DFT results

At the r2SCAN+U level, FeCo2Cl7 (P1, #1) shows an E_form of -1.03 eV atom⁻¹.
According to r2SCAN+U fit to orders, hexagonal perovskite RbCoCl3 (P63/mmc) has a Weiss temperature θ from a fit to spin-configuration energies of -31 K.
At the r²SCAN level, Hg3PdBa6 (Immm, #71) shows a density of 6.36 g/cm3, a cohesive energy per atom of 2.22 eV atom⁻¹ and a density of states at the Fermi energy of 0.986 per eV per atom.
At the r²SCAN level, Fe3AlO6 (Pna21) shows a magnetization M of 0.50 μB per atom.
According to HSE, BaCsF3 (Pnma, #62) has a computed Eg^dir of 7.69 eV, a density of 4.35 g/cm3 and an energy relative to competing phases of 37 meV/atom.
At the r2SCAN, at 300 K with vibrations level, Au4La3Si4 (Immm, #71) shows a vibrationally corrected r²SCAN volume at 300 K of 21.88 Å3/atom.
According to r²SCAN, RbTlCl4 (I41/a) has a density of 3.59 g/cm3, an energy relative to competing phases of -2 meV/atom and a cohesive energy per atom of 2.72 eV atom⁻¹.
At the HSE level, PdSeS (Pca21, #29) shows a computed Eg^dir of 1.47 eV. Experimentally, PdSeS (alloy, Pbca) has a band gap of 0.65 eV.
At the r²SCAN level, Ni3B2 (C2/c, #15) shows a mismatch between the occupied parts of the Ni d band and the copper d band of 0.54 eV.
According to r²SCAN, La3Os2O10 (C2/m) has an E_form of -2.54 eV atom⁻¹.
At the GGA-PBE level, Y2Hf5O13 (P1) shows a computed energy gap of 4.35 eV.
At the HSE level, ε-Bi2O3 (Pccn) shows a computed energy gap of 3.32 eV. When Bi2O3 (α, monoclinic, P21/c) is measured, the band gap is 2.8 eV.
According to r²SCAN, ScPd4AuGe (P4/mmm) has a magnetization M of 0.00 μB per atom.
According to r²SCAN, Ac2PtSi (Fm-3m) has an E_form of -0.77 eV atom⁻¹.
According to r2SCAN+U, CrMnBi2O6 (P1, #1) has an E_form of -1.76 eV atom⁻¹.
According to r²SCAN, Cu2KRbF6 (P4/nbm, #125) has a volume of 13.7 Å3/atom.
According to GGA-PBE, BaSnS2O8 (I-4, #82) has a computed Eg^dir of 3.92 eV.
At the the learned potential PET-MAD, at its own relaxed structure and not DFT's level, Cs2PdRhO4 (Amm2) shows a volume after relaxation with a machine learning potential of 24.04 Å3/atom, an E_f (MLIP energies, MLIP-relaxed geometries) of -0.989 eV atom⁻¹ and a MLIP energy above competing phases (MLIP-relaxed structures) of 169 meV/atom.
According to HSE, cubic Tl2SiF6 (Fm-3m) has a computed Eg^dir of 6.25 eV, a computed band gap with SOC of 6.02 eV, a density of 5.66 g/cm3 and an energy relative to competing phases of -58 meV/atom. When Tl2SiF6 (Fm-3m) is measured, the density is 5.72 g/cm³.
At the GGA-PBE level, chromium antimonate (I41md, #109) shows an E_form of -1.61 eV atom⁻¹.
According to r2SCAN+rVV10, dehydroxylated pyrophyllite (Al2Si4O11) (P-1) has a volume of 12.8 Å3/atom. Measurements on Al2Si4O11 (P-1) find a volume of 13.02 Å³/atom (diffraction).
At the DD-r2SCANH with spin-orbit coupling level, TaAg3S4 (P-43m, #215) shows a computed energy gap of 3.44 eV.
According to r2SCAN+rVV10, Pb2TlKS3 (C2, #5) has a computed energy gap of 0.97 eV.
At the r2SCAN+U+rVV10 level, Mn7V4O19H3 (P63mc, #186) (remark: the magnetic order is undecided) shows a largest atom-resolved magnetic moment of 4.14 μ_B, a Js of 1.03 T and a modulus of the electron spin polarization P(EF) of 100 %.
According to r2SCAN+U+rVV10, vanadium tetrafluoride (Cmce, #64) has a volume of 11.9 Å3/atom. When VF4 (P21/c) is measured, the volume is 12.83 Å³/atom (diffraction).
At the r2SCAN+rVV10 level, palladium thiophosphate (P-3m1, #164) shows an E_form of -0.38 eV atom⁻¹.
At the HSEsol level, InK4Br5 (I4/m, #87) shows a computed energy gap of 3.53 eV.
At the GGA-PBEsol level, Mg3Li2K2H10 (I4/mmm, #139) shows a computed Eg^dir of 3.97 eV.
At the GGA-PBE level, VNbCl6 (Fdd2, #43) shows a largest atom-resolved magnetic moment of 2.09 μ_B, a Js of 0.23 T, a modulus of the electron spin polarization P(EF) of 100 % and a lowest energy among non-FM spin configurations, referenced to FM of 1 meV per magnetic atom.
According to r²SCAN, cubic gallium phosphide has a density of 4.13 g/cm3, an energy relative to competing phases of -459 meV/atom and a cohesive energy per atom of 3.64 eV atom⁻¹. As measured, it has a density of 4138 kg/m³ (zincblende, 298 K) and a cohesive energy of 165.8 kcal/mol.
According to r2SCAN+rVV10, SrLuAuTe3 (Cmcm) has a density of 7.92 g/cm3 and a cohesive energy per atom of 4.29 eV atom⁻¹.
According to r²SCAN, CuLaO2 (Pa-3, #205) has an E_form of -2.36 eV atom⁻¹.